crystal, space group, case, observed, method, remark, largest spin moment on one atom [μB]
NaMnSi2O6, C2/c, -, -, hybrid DFT (HSE06), -, 3.756
MnS2O6F2, #147, "Cu_i^0, 33-site supercell", -, r2SCAN+rVV10, -, 4.463
MnCs2F5, #123, -, -, DFT (PBEsol), not the ground state, 3.333
CrAgBaTe3, #11, -, -, r2SCAN+rVV10, -, 3.384
SnVO4, #109, "(110) face, film thickness 13.9 Å", -, hybrid DFT (HSE06), -, 0.935
Ni2LaO4, #15, -, -, N12, -, 0.400
VCsI3, #194, -, "ordered moment 1.64 μB (for V, neutron diffraction)", r2SCAN+D3(BJ), not the ground state, 2.785
Cr3Ag3Rb6SeCl17, #1, -, -, PBEsol+U, -, 3.088
NiPdF6, #148, -, -, DFT (r2SCAN), -, 1.702
MnFe3, P63/mmc, "(0001) surface, 9.7 Å film", -, hybrid DFT (HSE06), -, 4.256
Li3CeBi2, C2/m, -, -, DFT (r2SCAN), -, 1.014
Mn6Ca3SI17, #8, -, -, DFT-LDA, -, 4.437